Calculated properties

We ran r2SCAN on hexagonal B$_{2}$Co$_{3}$Tm (P6/mmm, hexagonal) and found that its atomic volume is 10 A^3/atom. Measurements on it find a volume of 10.85 Å³/atom (diffraction).
When Fe<sub>2</sub>Sn(PO<sub>4</sub>)<sub>3</sub> (R-3c) is calculated with r2SCAN+U, the m<sub>h</sub> (∥ ab) is 6.2 m₀ and the hole effective mass along the c axis is 2.7 m₀.
When rhombohedral Na$_{4}$Te$_{8}$UY$_{3}$ (R$\bar{3}$m, rhombohedral) is calculated with r2SCAN+rVV10, the magnetic moment is 0.0 μB per atom.
We ran r2SCAN on LaAg2F6 (C2/m) and found that its atomic volume is 15 A^3/atom.
When LaAu<sub>2</sub>O<sub>4</sub> (I4<sub>1</sub>/a) is calculated with r2SCAN, the m<sub>h</sub> (∥ ab) is 10 m₀ and the hole effective mass along the c axis is 6.6 m₀.
When MnAgZn (P4/nmm) is calculated with r2SCAN, the d(log moment)/d(log volume) is 0.70 and the K is 94.1 GPa.
We ran r2SCAN shifted to the HSE06 gap on Lu<sub>3</sub>TaO<sub>7</sub> (P-1) and found that its refractive index n for 589 nm light polarised at 27° to the c axis is 2.03, its refractive index for 589 nm light polarised at an angle of 39° to the a-axis is 2.04 and its principal refractive index at 589 nm (26° from b) is 2.09.
When Na<sub>5</sub>Ho<sub>4</sub>Si<sub>4</sub>O<sub>16</sub>F (I-4) is calculated with r2SCAN, the m<sub>h</sub> (∥ ab) is 20 m₀ and the hole effective mass along the c axis is 4.5 m₀.